First-principles data

Formula; Space group; Case; Functional; Remark; Result; measured
L12 Pt₃In; Pm-3m; -; DFT-PBE; -; cell volume per atom 16.6 Å3/atom; volume 15.86 Å³/atom (diffraction)
BaMg₂Sb₂; P-3m1; at 3 GPa; LDA (VWN); -; hole effective mass mh* harmonically averaged over directions 0.228 m_0; -
Y₂InN₃; P-3m1; -; SCAN; doubtful; hole effective mass mh* harmonically averaged over directions 0.591 m_0; -
HfNbCN; P3m1; -; SevenNet-l3i5 (machine-learned potential); -; bulk elastic modulus 295 GPa; -
fluorite-type SiO₂; -; -; revPBE; -; calculated electronic band gap 1.41 eV; SiO2 (amorphous, fused silica): band gap 8.7 eV
Mo₂TaC₂N; P-3m1; -; DFT-PBE; doubtful: it includes the strain energy of another functional's geometry; formation energy -0.22 eV/atom; -
ScAuO₂; P6₃/mmc; -; AM05; -; hole effective mass mh* harmonically averaged over directions 0.689 m_0; -
fluorite-type LuH2; Fm-3m; -; PET-MAD-S 1.6 (machine-learned potential); without LO-TO splitting; highest-frequency Γ mode without LO–TO splitting 1245 cm^-1; highest zone-centre phonon 1200 cm⁻¹ (powder, Raman spectroscopy)
delafossite CuGaO2; R-3m; +2% biaxial strain in the (0001) plane; hybrid DFT (HSE06); -; calculated electronic band gap 2.31 eV; unstrained CuGaO2 (R-3m): band gap 2.55 eV (powder, optical absorption)
CaTiO₃; R-3; -; optB88-vdW; -; formation energy -3.55 eV/atom; CaTiO3 (orthorhombic perovskite, Pnma): formation enthalpy -1660.6 kJ/mol (298 K)
SnCu₂; I4/mmm; -; DFT (r2SCAN); -; cell volume per atom 15.5 Å3/atom; -
GeC; R-3m; -1.2% equibiaxial strain in (0001); PBEsol on HSE06 bands with spin–orbit coupling; -; "direction-averaged μe at room temperature 540.4 cm²/Vs; average electron mobility μe parallel to the strain plane at room temperature 458.3 cm²/Vs"; -
epsilon-TiH₂; -; [001], [110] shear strain component = +3.38%; DFT-PBEsol; -; calculated electronic band gap 0.00 eV; unstrained TiH2 (phase not stated): band gap 0 eV (a metal, no gap)
zinc-blende AlAs; -; +2% equibiaxial strain in (111); DFT-PBEsol; -; effective mass of electrons 0.32 m_0; unstrained AlAs (zinc blende, F-43m): electron mass 0.71 m_e (density-of-states)
GaBP₂; P-4m2; -; DFT-PBEsol; -; lowest ω_opt(Γ) (< 0 if imaginary) 162.2 cm^-1; -
zinc-blende BAs; -; uniaxial strain ε = -0.75% along [110]; HSE06@PBE; -; calculated electronic band gap 1.75 eV; unstrained BAs (F-43m): band gap 1.8 eV (approximate value)
K₂NaRhF₆; Fm-3m; -; DFT (LDA); -; hole effective mass mh* harmonically averaged over directions 5.850 m_0; -
BeZnS₂; P-4m2; -; DFT-PBEsol; -; bulk elastic modulus 88 GPa; -
fluorite-type AuIn₂; -; -; DFT-PBEsol; -; cell volume per atom 23.3 Å3/atom; volume 22.91 Å³/atom (diffraction)
InAl₂As₃; Imm2; -; GFN1-xTB (tight binding); -; cell volume per atom 22.8 Å3/atom; -
Ga₂NP; P-4m2; -; DFT (LDA); -; cell volume per atom 15.0 Å3/atom; -
HfTaB₄; Pmmm; -; DFT-PBEsol; -; bulk elastic modulus 293 GPa; -
γ-AgI; -; -; rSCAN; -; hole effective mass mh* harmonically averaged over directions 0.475 m_0; -
HgAlGaS₄; I-4; -; DFT-PBEsol; -; total (electronic + ionic) dielectric constant 10.9; -